[GGA-PBEsol] Ca6N2PAs in P4/mmm: volume per atom = 21 Å3/atom
[PET-OMat-S (machine-learned potential)] Co2PdNiGe4 in Pm, under uniaxial strain of -1% in the [010] direction: volume per atom = 14 Å3/atom
[r2SCAN+D3(BJ)] stannic selenide in Ibam, under uniaxial strain of +1% in the [100] direction: volume per atom = 33 Å3/atom [measured: unstrained SnSe2 (P-3m1): volume = 25.64 Å³/atom (diffraction)]
[MACE-MPA-0 (machine-learned potential)] Na2Hf2O5 in P4/mmm: volume per atom = 14 Å3/atom